Within SevenNet-l3i5 (machine-learned potential), Ba3TaHf2O9 (space group P4/mmm, #123) (remark: without LO-TO splitting) is found to have a highest Γ-point phonon frequency of 625 cm⁻¹.
LAO (LaAlO3) (space group Imma, #74) ([100], [010] shear strain component = +3.38%) was studied in DFT (PBEsol) (remark: without LO-TO splitting), where its highest Γ-point phonon frequency equals 752 cm⁻¹.
Within DFT (LDA), a two-dimensional crystal of zirconium disulfide (ZrS2) (in-plane uniaxial ε = +1.2%, ⊥ shortest lattice translation) (remark: without LO-TO splitting) is found to have a highest Γ-point phonon frequency of 346 cm⁻¹.
CrMnTe2 (space group Pmma) (started as Pmma) was studied in DFT (PBEsol) (remark: without LO-TO splitting), where its highest Γ-point phonon frequency equals 238 cm⁻¹.
2H-SiC (space group P63mc) (+1.5% biaxial strain in the (0001) plane, other dimensions held) was studied in PET-OMat-S (machine-learned potential) (remark: without LO-TO splitting), where its highest Γ-point phonon frequency equals 790 cm⁻¹. In experiments on unstrained SiC (3-layer polytype, F-43m), the highest zone-centre phonon is 795 cm⁻¹ (Raman).
Within PET-OMat-S (machine-learned potential), CdHgSe2 (space group P-4m2) (on the lattice of CdHgS2) (remark: without LO-TO splitting) is found to have a highest Γ-point phonon frequency of 215 cm⁻¹.
Within PET-MAD-S 1.6 (machine-learned potential), Ir4InAlB4 (space group C2/m, #12) (remark: doubtful: it relaxed to a cell whose proportions differ from the given one's by over 8%; without LO-TO splitting) is found to have a highest Γ-point phonon frequency of 684 cm⁻¹.
Within DFT (PBE), RbK2Mn2F7 (space group I4/mmm, #139) (+1.5% equibiaxial strain in (001), other strain components zero) (remark: not the ground state; without LO-TO splitting) is found to have a highest Γ-point phonon frequency of 384 cm⁻¹.
Within DFT (PBEsol), a two-dimensional crystal of HfZrSn2Se8 (in-plane uniaxial ε = +1.2%, ⊥ shortest lattice translation) (remark: without LO-TO splitting) is found to have a highest Γ-point phonon frequency of 234 cm⁻¹.
Within PET-OMat-S+D3(BJ) (machine-learned potential), cadmium chloride (CdCl2) (space group R-3m, #166) (+1.5% equibiaxial strain in (0001), other strain components zero) (remark: without LO-TO splitting) is found to have a highest Γ-point phonon frequency of 214 cm⁻¹.
Within EAM (force field), Ti2NiAl3 (space group Pmm2, #25) (remark: without LO-TO splitting) is found to have a highest Γ-point phonon frequency of 309 cm⁻¹.
Within DFT (PBEsol), ordered AlP0.8As0.2 (space group I-4, #82) (-3% equibiaxial strain in (001), other strain components zero) (remark: without LO-TO splitting) is found to have a highest Γ-point phonon frequency of 468 cm⁻¹.
Within PET-OMat-S (machine-learned potential), CuSn4 (space group I4/mmm, #139) (remark: without LO-TO splitting) is found to have a highest Γ-point phonon frequency of 117 cm⁻¹.
cubic perovskite rubidium cadmium fluoride was studied in PBE+D4 (remark: without LO-TO splitting), where its highest Γ-point phonon frequency equals 398 cm⁻¹.
ordered InAs0.5Sb0.5 (space group P3m1, #156) was studied in DFT (PBEsol) (remark: without LO-TO splitting), where its highest Γ-point phonon frequency equals 203 cm⁻¹.
Within DFT (PBEsol), wurtzite cadmium sulphide (space group P6_3mc, #186) (ε = -2.4% along [11-20], all other strain components zero) (remark: without LO-TO splitting) is found to have a highest Γ-point phonon frequency of 307 cm⁻¹. Experimentally, CdS (F-43m) has a highest zone-centre phonon of 246 cm⁻¹ (film, 4.1 nm, 100 K, in situ resonant Raman).